First-principles data

* Na2CdMnCl6 [R3]: rMS-RPBEl mean atomic volume 25.4 A^3/atom
* orthorhombic ordered InTe$_{0.5}$S$_{0.5}$ [Ima2, orthorhombic], +2.4% equibiaxial strain in (001): DFT-PBEsol mean atomic volume 28.6 A^3/atom
* rhombohedral Ni$_3$Li$_2$As [R-3m, rhombohedral]: DFT-PBEsol mean atomic volume 12.5 A^3/atom
* h-BN: r2SCAN+rVV10 mean atomic volume 8.8 A^3/atom [lab value: volume = 9.04 Å³/atom (diffraction)]
* monoclinic ordered K$_{0.5}$Rb$_{0.5}$CdIrCl$_6$ [C2, monoclinic]: DFT (r2SCAN) mean atomic volume 29.0 A^3/atom
* triclinic InAlFe$_3$Si$_3$ [P-1, triclinic], +2% equibiaxial strain in (001): hybrid DFT (HSE06) mean atomic volume 12.9 A^3/atom
* rhombohedral Bi$_2$ZnNa$_4$ [R-3m, rhombohedral]: PET-MAD-S 1.6+D3(BJ) (machine-learned potential) mean atomic volume 32.3 A^3/atom
* monoclinic Al$_2$InNSb$_2$ [Cm, monoclinic]: DFT (LDA) mean atomic volume 21.8 A^3/atom
* ZrNbGaC [P-3m1], P3m1 order with 0% unlike pairs: PET-OMat-S (machine-learned potential) mean atomic volume 15.8 A^3/atom
* tetragonal Al$_4$CN$_2$Se [I-42m, tetragonal]: DFT (r2SCAN) mean atomic volume 13.1 A^3/atom
* triclinic C$_{15}$H$_{10}$O$_2$ [P-1, triclinic]: PET-OMat-S+D3(BJ) (machine-learned potential) mean atomic volume 9.1 A^3/atom [lab value: volume = 9.78 Å³/atom (296 K, diffraction)]
* rhombohedral ordered In$_{1.5}$Al$_{0.5}$O$_3$ [R3, rhombohedral], pressure: 9 GPa: DFT (r2SCAN) mean atomic volume 11.1 A^3/atom
* cubic Pt$_3$Ta [Pm-3m, cubic]: SevenNet-0 (machine-learned potential) mean atomic volume 16.0 A^3/atom [lab value: Pt3Ta (Pmmn): volume = 15.39 Å³/atom (diffraction)]
* triclinic Pt$_3$Co$_3$ReMn$_2$V$_3$ [P-1, triclinic]: DFT (r2SCAN) (remark: doubtful) mean atomic volume 13.4 A^3/atom
* rhombohedral TiKTe$_2$ [R3m, rhombohedral]: DFT (LDA) (remark: doubtful) mean atomic volume 26.9 A^3/atom
* rhombohedral ZrIn$_3$Y$_3$Te$_8$ [R-3m, rhombohedral]: DFT-PBEsol mean atomic volume 32.7 A^3/atom
* monoclinic NiCo$_2$Ti$_3$Si$_3$ [Cm, monoclinic]: SevenNet-0 (machine-learned potential) mean atomic volume 14.6 A^3/atom
* tetragonal Cd$_5$OTe$_4$ [I-4m2, tetragonal], -1.2% strain applied along the [001] axis: DFT (r2SCAN) mean atomic volume 30.1 A^3/atom
* orthorhombic ZrSPo [Pnma, orthorhombic], +3% strain applied along the [100] axis: HSE06+D3(BJ) mean atomic volume 26.6 A^3/atom
* hexagonal Ir$_3$Mn$_2$Ge [P6$_3$/mmc, hexagonal]: DFT (r2SCAN) (remark: not the ground state) mean atomic volume 15.5 A^3/atom
* monoclinic CuP$_2$MoSe$_6$ [C2/m, monoclinic]: r2SCAN+rVV10 mean atomic volume 21.7 A^3/atom
* Fr3NaBrCl3 [Amm2]: hybrid DFT (HSE06) mean atomic volume 41.8 A^3/atom
* orthorhombic Nb$_5$TaN$_6$ [Amm2, orthorhombic]: DFT (r2SCAN) mean atomic volume 10.9 A^3/atom
* trigonal Ta$_2$Ag$_2$MgBaO$_8$ [P-3, trigonal]: N12 mean atomic volume 14.4 A^3/atom
* Ta2NbMo3 [P4/mmm]: DFT (r2SCAN) mean atomic volume 16.7 A^3/atom
* hexagonal Fe$_6$TiGe$_4$Si$_2$ [P6/mmm, hexagonal], +1.5% strain applied along the [1-100] axis: DFT-PBEsol (remark: doubtful) mean atomic volume 12.5 A^3/atom
* tetragonal HgBaAsF [P4/nmm, tetragonal], pressure: 3 GPa: DFT (r2SCAN) mean atomic volume 22.2 A^3/atom
* monoclinic ordered Hg$_{0.4}$Cd$_{0.6}$Se$_{0.6}$Te$_{0.4}$ [Cm, monoclinic]: DFT-PBEsol mean atomic volume 30.8 A^3/atom
* tetragonal ordered Mo$_{2.5}$W$_{0.5}$Ru$_2$ [P4/mmm, tetragonal]: r2SCAN+SOC mean atomic volume 15.0 A^3/atom
* orthorhombic PtZrSi [Pnma, orthorhombic], +3.6% strain applied along the [100] axis: optPBE-vdW mean atomic volume 17.0 A^3/atom [lab value: unstrained PtZrSi (Pnma): volume = 16.17 Å³/atom (295 K, diffraction)]
* In2AlGaS4 [C2], C2 order with 100% unlike pairs: DFT-PBEsol mean atomic volume 23.1 A^3/atom
* orthorhombic C$_2$H$_6$S$_2$ [P2$_1$2$_1$2$_1$, orthorhombic]: rVV10 mean atomic volume 11.1 A^3/atom